Computed values

We ran r²SCAN on SrGa3 (P6_3/mmc) and found that its intraband plasma frequency is 5.08 eV, its Fermi velocity v_F (rms) is 6.79 ×10⁵ m/s, its product of electrical resistivity ρ and carrier mean free path λ is 13.9 ×10⁻¹⁶ Ω m², its smallest principal plasma frequency is 3.66 eV, its maximum plasma frequency is 7.11 eV and its resistivity–mean free path product along the best axis is 8.00 ×10⁻¹⁶ Ω m².
We ran r²SCAN+rVV10 on LaHfSb (I4/mmm) and found that its electric field gradient V_zz at La is -2.92 ×10²¹ V/m², its electric field gradient asymmetry η at the lanthanum nucleus is 0.00, its magnitude of C_Q(La) is 14.5 MHz, its highest La NQR frequency is 3.11 MHz, its electric field gradient V_zz at Hf is -7.71 ×10²¹ V/m² and its electric field gradient asymmetry η at the hafnium nucleus is 1.
When BaCoO2 (P3_121) is calculated with r²SCAN+U, the bulk modulus B is 91 GPa.
We ran r²SCAN on Ti4ZnGa11 (P4mm) and found that its minimum titanium–gallium bond distance d_min is 2.70 angstrom, its smallest gallium–gallium separation d_min is 2.71 angstrom and its minimum titanium–zinc bond distance d_min is 2.71 angstrom.
When AgNi2S4 (Fd-3m) is calculated with r²SCAN, the electric field gradient V_zz at Ag is 0.00 ×10²¹ V/m², the electric field gradient V_zz at Ni is -0.37 ×10²¹ V/m², the electric field gradient asymmetry η at the nickel nucleus is 0.00, the magnitude of C_Q(Ni) is 1.46 MHz, the highest Ni NQR frequency is 0.730 MHz and the electric field gradient V_zz at S is -0.37 ×10²¹ V/m².
When Ca3N2 (R-3c) is calculated with r²SCAN, the average QTAIM atomic volume of Ca is 14.4 Å^3 and the average QTAIM atomic volume of N is 23.7 Å^3.
When Li2Cu5Si4O14 (P-1) is calculated with r²SCAN shifted to the HSE06 gap, the RI at 589 nm (vibration direction 31° from b) is 1.70, the RI at 589 nm (vibration direction 61° from b) is 1.85 and the refractive index for 589 nm light polarised at an angle of 44° to the a-axis is 1.87.
When CoMn5(PO4)6 (P1) is calculated with r²SCAN+U, the conduction-band effective mass is 2.80 m_e.
In the lab, Ca2MgSi2O7 (P-421m) shows an optical gap of 7.0 eV (roughly, between 10 K and room temperature, from the excitation spectra of Eu²⁺). When Ca2MgSi2O7 (P-42_1m) is calculated with HSE, the calculated band gap is 6.28 eV.
We ran r²SCAN on ThAl (Cmcm) and found that its electronic density of states at the Fermi level N(E_F) is 0.61 per eV per atom.
When Cu7V6O19 (P-1) is calculated with r²SCAN+U shifted to the HSE06 gap, the n_∞ is 3.15, the high-frequency dielectric constant is 9.94, the refractive index n (λ = 589 nm) is 4.16, the optical birefringence (λ → ∞) is 0.265, the Δn(589 nm) is 0.742 and the optical absorption edge at 1 μm⁻¹ (direct transitions only) is 1.72 eV.
When In2AlAsSe3 (Cm) is calculated with r²SCAN+rVV10, the shear modulus is 20.6 GPa, the E is 52.2 GPa, the Poisson's ratio (μ) is 0.27, the volumetric mass density is 4.96 g/cm³, the bulk modulus is 37.4 GPa and the universal anisotropy index (5G_V/G_R + K_V/K_R − 6) is 1.4.
When Na3LaEr2Te6 (C2/m) is calculated with r²SCAN+rVV10, the average QTAIM atomic volume of Na is 10.1 Å^3, the average QTAIM atomic volume of La is 23.1 Å^3, the average QTAIM atomic volume of Er is 17.1 Å^3 and the average QTAIM atomic volume of Te is 48.8 Å^3.
When Rb4HgF7 (C2/m) is calculated with r²SCAN, the calculated band gap is 0.58 eV.
When IrZn (P-6m2) is calculated with r²SCAN, the electric field gradient V_zz at Zn is -7.26 ×10²¹ V/m², the electric field gradient asymmetry η at the zinc nucleus is 0.00, the magnitude of C_Q(Zn) is 21.4 MHz and the highest Zn NQR frequency is 6.42 MHz.
We ran r²SCAN on WNiRh2 (I4/mmm) and found that its minimum nickel–rhodium bond distance d_min is 2.65 angstrom and its minimum tungsten–rhodium bond distance d_min is 2.65 angstrom.